Volume: calculated and measured

Tl4Ta2S11 (P-1): calculated: GGA-PBE 28.55 Å³/atom; PBE0 28.15 Å³/atom; GGA-PBEsol 25.06 Å³/atom | lab: 25.74 Å³/atom (diffraction)
Eu2AuGe3 (Fmmm): calculated: r²SCAN 23.55 Å³/atom | lab: 23.89 Å³/atom (293 K, diffraction)
K4Mo5O15(SeO3)2·2H2O (C2): calculated: r²SCAN 14.53 Å³/atom | lab: 14.45 Å³/atom (293 K, diffraction)
C10H9N3O2 (P21): calculated: r2SCAN+rVV10 9.32 Å³/atom | lab: 9.95 Å³/atom (298 K, diffraction)
alpha-FeO(OH): calculated: r²SCAN 8.65 Å³/atom; r2SCAN+U 8.72 Å³/atom; GGA-PBE 8.82 Å³/atom | lab: 8.63 Å³/atom (273 K, diffraction); 8.55 Å³/atom (298 K, diffraction)
C27H20OSe2 (P-1): calculated: HSE06+D3 10.71 Å³/atom; rVV10 10.45 Å³/atom | lab: 11.08 Å³/atom (298 K, diffraction)
HgTe2O2F10 (C2/c): calculated: r2SCAN+rVV10 14.82 Å³/atom | lab: 15.53 Å³/atom (100 K, diffraction)
Li3Sr2C6O6N6F (P63/m): calculated: r²SCAN 10.28 Å³/atom | lab: 10.32 Å³/atom (293 K, diffraction)